Calculated properties

cubic Ba2ZrHfO6 [Fm-3m] | MACE-MPA-0 (machine-learned potential) | B0: 154 GPa
rhombohedral HgZnSeTe [R3m] | SevenNet-l3i5+D3(BJ) (machine-learned potential) | B0: 48 GPa
cubic HfTi3N4 [Pm-3m] | LDA | B0: 305 GPa
hexagonal Na2V3S6Te [P-62m] | PET-MAD-S 1.6 (machine-learned potential) | B0: 65 GPa
monoclinic SnSi [P21] | GGA-PBEsol | B0: 37 GPa
NiCdTi2O6 [R3] | CHGNet 0.3.0 (machine-learned potential) | B0: 129 GPa
trigonal Na3ClI2 [P-3m1] | LDA | B0: 25 GPa
CuPt-ordered In2AsSb [R3m] | r²SCAN | B0: 49 GPa
tetragonal Ti4Cu5Ni [P4/mmm] | EAM (force field) | B0: 115 GPa
NbW6 [Fmmm] | PET-OMat-S (machine-learned potential) | B0: 275 GPa
osbornite (TiN) | LDA | B0: 321 GPa; vs observed: bulk modulus = 325 GPa (cubic)
cubic AuS [F-43m] | GGA-PBE | B0: 68 GPa
trigonal Ti2SSe3 [P3m1] | PBE+D3(BJ) | B0: 43 GPa
fcc Ag | GGA-PBEsol | B0: 120 GPa; vs observed: bulk modulus = 100 GPa (approximate value)
rock-salt TaC | PET-OMat-S (machine-learned potential) | B0: 323 GPa; vs observed: bulk modulus = 283 GPa (rock salt, single crystal, from measured single-crystal elastic constants)
Pb2ZrTiO6 [Amm2] | MACE-MPA-0 (machine-learned potential) (remark: doubtful: it relaxed to a cell whose proportions differ from the given one's by over 8%) | B0: 65 GPa; vs observed: PbZr0.5Ti0.5O3 (alloy): bulk modulus = 76 GPa (ceramic, sample possibly porous)
wurtzite MgSe | vdW-DF-cx | B0: 45 GPa; vs observed: MgSe (Fm-3m): bulk modulus = 62.8 GPa (powder, energy-dispersive X-ray diffraction under pressure)
hexagonal TiSiC2 [P63mc] | PET-OMat-S+D3(BJ) (machine-learned potential) | B0: 185 GPa
tetragonal CaNbO2S [P4/mmm], in the SrNbO2S lattice | MACE-MPA-0 (machine-learned potential) | B0: 115 GPa
cubic Zr4CN3 [Pm-3m], P = 7.5 GPa | PET-OMat-S (machine-learned potential) | B0: 266 GPa
hexagonal WP [P-6m2] | LDA | B0: 266 GPa
CoCu2Al3 [P4/mmm] | PET-OMat-S (machine-learned potential) | B0: 134 GPa
PdNi3Si4 [Pm] | PET-OMat-S (machine-learned potential) | B0: 158 GPa
tetragonal TiPd2Mg [P4/mmm] | MACE-MPA-0 (machine-learned potential) | B0: 84 GPa